DFT results

At the HSE06 level, the (1 0 0) Ti2RuB2 surface (P4/mbm) (8.7 Å film) shows a vacuum work function of 3.83 eV.
According to r2SCAN, Hf incorporated on the vanadium sublattice (Hf_{V}) (site 1 of 2) in SrNb2V2O11 (Cm) (1 in 4) (remark: doubtful) has a calculated largest gap near EF of 1.742 eV. In the lab, undoped SrNb2V2O11 (Cm) shows a band gap of 2.01 eV (powder, UV-vis diffuse reflectance).
At the r2SCAN level, the (0 1 0) CsLiCd3O4 surface (Cm) (5.6 Å film) shows an electron affinity χ of 3.29 eV.
At the r2SCAN level, VCrRh10 (Cm) shows a mass per unit volume of 11.66 g/cm^3, an average nearest-neighbour interatomic distance of 2.634 Å, a mean interatomic distance between chromium and its 12 nearest neighbouring atoms of 2.661 Å and a mean interatomic distance between vanadium and its 12 nearest neighbouring atoms of 2.669 Å.
At the r2SCAN level, As substituting for Si (4-fold site) in Ca2Rh4AlSi3 (C222) (1 in 9) shows an a of 5.831 Å, a b-axis lattice constant of 5.828 Å, a c-axis lattice parameter of 9.955 Å, an average bond length at the dopant site (4 nearest neighbors) of 2.546 Å and a ΔV_atom/V_atom of 0.558 %.
At the r2SCAN level, Pd substituting for Ir (4-fold site) in Mg2MnIr5B2 (P4/mbm) (1 in 20) (remark: not the ground state) shows a ΔE_sub of 0.36 eV.
At the PBEsol level, RhCu5 (R32) shows a lowest Γ-point phonon frequency excluding acoustic modes (imaginary reported as negative) of 105.7 cm⁻¹.
According to r2SCAN, Ru substituting for Rh in RhBiSe (P213) (1 in 8) has an a of 6.336 Å, an average bond length at the dopant site (6 nearest neighbors) of 2.609 Å and a ΔV_atom/V_atom of -0.210 %.